When Mn2Na2K4O7 in P21/c is calculated with PBE+U, the a is 6.284 Å, the unit-cell parameter b is 9.243 Å, the c lattice constant is 10.51 Å and the conventional-cell β is 119.7 degrees.

When Ni3CoGe2Si2 in Pm is calculated with DFT (PBEsol), the volume is 12 Å³/atom.

When Ga2AlPAs2 in I-4m2 is calculated with PET-MAD-S 1.6 (machine-learned potential), the enthalpy of formation is -0.5 eV atom⁻¹.

We ran DFT (PBE) on TaBiPb2O6 in I4/m (remark: doubtful: it includes the strain energy of another functional's geometry) and found that its enthalpy of formation is -1.7 eV atom⁻¹.

Measurements on V2O3 (R-3c) at ambient pressure find a volume of 9.86 Å³/atom (diffraction). We ran SevenNet-l3i5 (machine-learned potential) on corundum vanadium sesquioxide (external pressure of 2 GPa) (remark: doubtful: it relaxed to a cell whose proportions differ from the given one's by over 8%) and found that its volume is 11 Å³/atom.

When TaNb3N4 in Pmm2 is calculated with DFT (PBE), the B_0 is 319 GPa.

When Au2In in P63/mmc is calculated with revPBE, the enthalpy of formation is -0.1 eV atom⁻¹.

We ran PET-MAD-S 1.6 (machine-learned potential) on Al3ScIn4N8 in Cm and found that its enthalpy of formation is -0.8 eV atom⁻¹.

Experimentally, SiC (hexagonal, P63mc) has a density of 3.21 g/cm³ (293 K). When silicon carbide in Pmma is calculated with DFT (PBE), the a is 2.612 Å, the unit-cell parameter b is 3.422 Å, the c lattice constant is 4.806 Å, the mass per unit volume is 3.101 g/cm3, the mean distance to the closest neighbouring atom is 1.763 Å and the shortest Si–X distance (X any atom) is 1.958 Å.

We ran DFT (r2SCAN) on a sheet of MoSe2 (+0.75% biaxial strain in its plane) and found that its calculated smallest direct gap is 1.451 eV.

We ran DFT (PBE) on an atomically thin sheet of Sb3ScSe2Te4 (remark: doubtful) and found that its CBM depth below vacuum is 4.0 eV.

As measured, SnO2 (P42/mnm) has a band gap of 3.5 eV (approximate). When tin dioxide in I-4 is calculated with HSEsol, the calculated smallest direct gap is 3.794 eV.

We ran SevenNet-0 (machine-learned potential) on NbLi2SbO6 in R3 (ordering with R3 symmetry, 77% of pairs unlike) and found that its enthalpy of formation is -2.1 eV atom⁻¹.

Experimentally, Si0.5Ge0.5 (diamond-type random alloy, Fd-3m) has a highest zone-centre phonon of 490 cm⁻¹ (film, 300 K, Raman scattering). We ran GFN1-xTB (tight binding) on wurtzite SiGe in P63mc (uniaxial [11-20] strain of -3%) (remark: without LO-TO splitting) and found that its top zone-centre optical mode is 347 cm-1.

When CSiO4 in Cmmm is calculated with SevenNet-l3i5 (machine-learned potential), the lowest optical-branch frequency at the BZ center (negative for an imaginary mode) is -124.8 cm-1.

We ran EAM (force field) on Al3Cu3Ni2 in C2/m (remark: doubtful: it relaxed to a cell whose proportions differ from the given one's by over 8%) and found that its B_0 is 84 GPa.

When NbTiN2 in P-6m2 is calculated with DFT (PBEsol) (remark: without LO-TO splitting), the top zone-centre optical mode is 686 cm-1.

We ran optB88-vdW on Si7Ge4Sn3 in Cm (under biaxial strain of +1.2% in the (010) plane) and found that its volume is 25 Å³/atom.

We ran DFT (PBEsol) on zincblende zinc sulfide in F-43m (remark: doubtful: it includes the strain energy of another functional's geometry) and found that its ΔE relative to P63mc (form 1) is -1.50 meV atom⁻¹.

When Sc3LuLa4O12 in P-1 (+2% strain along the [001] axis, no transverse cell relaxation) is calculated with DFT (r2SCAN), the electron band mass is 1.51 m_0.

Experiment gives SrSnO3 (perovskite, Pnma) a density of 6.434 g/cm³ (from unit-cell volume). When tetragonal strontium stannate is calculated with DFT (r2SCAN), the mass per unit volume is 6.342 g/cm3, the mean distance to the closest neighbouring atom is 2.165 Å, the a is 5.685 Å, the c lattice constant is 8.241 Å and the shortest Sn–X distance (X any atom) is 2.053 Å.

When Fe2IrPdNi4 in Pmmm is calculated with PET-OMat-S (machine-learned potential), the B_0 is 179 GPa.

When NbWO5 in I4mm is calculated with DFT (PBEsol), the density of states N(E) averaged over approximately E_F ± 0.2 eV is 0.274 states/eV per atom.

Measurements on Pt2Ba (Fd-3m) find a = 7.947 Å (C15). When C15 Laves phase Pt2Ba is calculated with DFT (PBEsol), the a is 7.892 Å, the mass per unit volume is 14.25 g/cm3 and the mean distance to the closest neighbouring atom is 2.951 Å.

We ran GFN1-xTB (tight binding) on Ga3AlP3As in R3m (+1% biaxial strain in the (0001) plane) and found that its volume is 23 Å³/atom.

When SnAuNi2 in Fm-3m is calculated with DFT (r2SCAN), the lowest optical-branch frequency at the BZ center (negative for an imaginary mode) is 131.8 cm-1.

We ran CHGNet 0.3.0 (machine-learned potential) on VMnNaF6 in P42nm (biaxially strained by +1% in the (001) plane, cell otherwise fixed) and found that its ΔE vs. the undeformed cell is 0.857 meV atom⁻¹ and its average in-plane normal stress (+ tensile, − compressive) is 0.954 GPa.

When ZrTiPb2O6 in P4/mmm is calculated with DFT (PBEsol) (remark: doubtful: it includes the strain energy of another functional's geometry), the enthalpy of formation is -2.4 eV atom⁻¹.

We ran DFT (PBEsol) on germanium diselenide in I-42d and found that its lowest optical-branch frequency at the BZ center (negative for an imaginary mode) is 42.05 cm-1.

We ran DFT (PBEsol) on SnSi3C2Ge2 in Pm (sheared by +1.2% between the [001] and [010] axes) (remark: doubtful: the k-mesh, or the interpolation on it, may be too coarse) and found that its density of states N(E) averaged over approximately E_F ± 0.2 eV is 0.243 states/eV per atom.

We ran DFT (r2SCAN) on SnMoTe4 in P3m1 (remark: doubtful: it includes the strain energy of another functional's geometry) and found that its enthalpy of formation is 0.0 eV atom⁻¹.

When ScInSi2O7 in C2 (+2% biaxial strain in the (001) plane) is calculated with SevenNet-l3i5 (machine-learned potential), the volume is 12 Å³/atom.